Formula; Symmetry; Case; Method; V/N [Å³/atom]; measured
FeCSe₃; R3̄c, #167; -; DFT (PBEsol); 16; -
Nb5MoC3N3; P3m1; +1.5% biaxial strain in the (0001) plane; DFT (r2SCAN); 11; -
BC8 Ge; -; -; DFT (LDA); 20; Ge (Fd-3m): volume = 22.63 Å³/atom (diffraction)
VNb₂TaO₁₀; Pm, #6; -2% uniaxial strain along [010]; DFT (r2SCAN); 13; -